Computed values

| Formula | Symmetry | System | expt. | Theory | Remark | Result |
|---|---|---|---|---|---|---|
| calcium metatantalate | P4_2/mnm | - | - | DFT (PBE) | - | E_f -2.97 eV/atom |
| HfSnSe4 | - | sheet, -0.5% biaxial strain in its plane | - | DFT (PBEsol) | - | work function Φ 5.73 eV |
| AuAg8In2Sb | Amm2 | +1.6% biaxial strain in the (001) plane, other dimensions held | - | MACE-MPA-0 (machine-learned potential) | - | energy relative to the unstrained structure 4.485 meV/atom; average in-plane stress (tensile positive) 2.187 GPa |
| ordered GeS0.25Se1.75 | C2 | ε_biax = +1.5% in the (010) plane | - | PBE+D3(BJ) | doubtful: it relaxed to a cell whose proportions differ from the given one's by over 8% | energy relative to the unstrained structure 2.103 meV/atom; average in-plane stress (tensile positive) 0.840 GPa |
| ordered InTe0.5Se0.5 | R3m | - | - | RPBE+D3 | doubtful: the gap is so narrow that the bands may be crossed or inverted | calculated min. direct gap 0.105 eV |
| body-centered cubic vanadium | - | at a pressure of 2.5 GPa | V (Im-3m) at ambient pressure: volume = 13.86 Å³/atom (diffraction) | SCAN | - | V/N 13.1 A^3/atom |
| Ti2WNbO8 | Cm | - | - | r2SCAN meta-GGA | - | cell parameter a 12.53 angstrom; lattice constant b 3.848 angstrom; unit cell dimension c 6.596 angstrom; calculated density 5.577 g/cm^3; mean distance to the closest neighbouring atom 1.890 angstrom; ∠(a, c) of the conventional cell 110.5 deg |
| TaY2AsO8 | Cm | - | - | DFT (PBE) | - | effective mass of electrons 1.46 m0 |
| GeSiO4 | P-421m | - | - | PBE+D3(BJ) | - | calculated energy gap 3.05 eV |
| SnZrSr2O6 | I4/m | - | - | SevenNet-l3i5+D3(BJ) (machine-learned potential) | without LO-TO splitting | highest phonon wavenumber at q = 0 (without LO–TO splitting) 784 cm^-1 |
| ordered Hf0.5Ti0.5Si | Pmc2_1 | - | - | vdW-DF | - | near-Fermi-level density of states (DOS, window half-width ≈ 0.4 eV) 0.350 states/eV per atom |
| rock-salt zirconium nitride | Fm-3m | ε_biax = +1.2% in the (001) plane | unstrained ZrN (Fm-3m): volume = 11.99 Å³/atom (diffraction) | r2SCAN meta-GGA | - | V/N 12.3 A^3/atom |
| CdCl2-type nickel(II) chloride | - | -3% biaxial strain in (0001), no Poisson relaxation | - | PET-OMat-S+D3(BJ) (machine-learned potential) | - | energy relative to the unstrained structure 13.74 meV/atom; average in-plane stress (tensile positive) -4.066 GPa |
| Ni2CoGe6 | I4/mmm | - | - | SevenNet-0 (machine-learned potential) | - | E_f -0.21 eV/atom |
| tin monoselenide | P4/nmm | - | SnSe (Fm-3m): volume = 27.27 Å³/atom (diffraction) | rev-vdW-DF2 | - | V/N 27.5 A^3/atom |
| ZnCoO3 | R-3 | uniaxially strained by -1% along [0001] | - | PW91 | - | magnetic moment per atom 0.20 Bohr magnetons per atom |
| TiGeO4 | Cmmm | on the lattice of SnGeO4 | - | DFT (PBEsol) | - | mean distance to the closest neighbouring atom 1.969 angstrom; mean bond length between the Ti site and its 6 nearest neighbours 2.002 angstrom |
| Ga2CaSb2 | R-3m | - | - | PET-MAD-S 1.6 (machine-learned potential) | - | C44 27.99 GPa; ν_VRH 0.267; polycrystalline longitudinal sound velocity 4.000 km/s; polycrystalline transverse sound velocity 2.256 km/s; elastic-constant Debye temperature TD 246.0 K |
| ordered Zr0.5Ti0.5Si2 | F222 | - | - | r2SCAN meta-GGA | - | near-Fermi-level density of states (DOS, window half-width ≈ 0.2 eV) 0.330 states/eV per atom |
| cadmium oxide | - | 2D sheet, biaxial in-plane strain ε = -2.4% | - | DFT-LDA | doubtful | energy relative to the unstrained structure 16.83 meV/atom; average in-plane stress (tensile positive) -2.186 N/m |
| Mo3Co | P4/mmm | - | - | DFT (PBE) | - | magnetic moment per atom 0.50 Bohr magnetons per atom |
| sodium sulphide | P4_2/mnm | - | - | rev-vdW-DF2 | - | mh* (harmonic average over directions) 0.994 m0 |
| GeSi9 | I-4m2 | +1.6% uniaxial strain along [100] | - | DFT (PBEsol) | - | unit cell dimension c 27.05 angstrom; calculated density 2.638 g/cm^3; mean distance to the closest neighbouring atom 2.361 angstrom; shortest Ge–neighbor distance in the first coordination shell 2.388 angstrom; maximum first-shell Ge–neighbour separation r_max 2.399 angstrom; mean transverse normal strain -0.349 % |
| Co12Zr2As7 | P-6 | - | - | DFT (PBE) | - | cell parameter a 9.269 angstrom; unit cell dimension c 3.686 angstrom |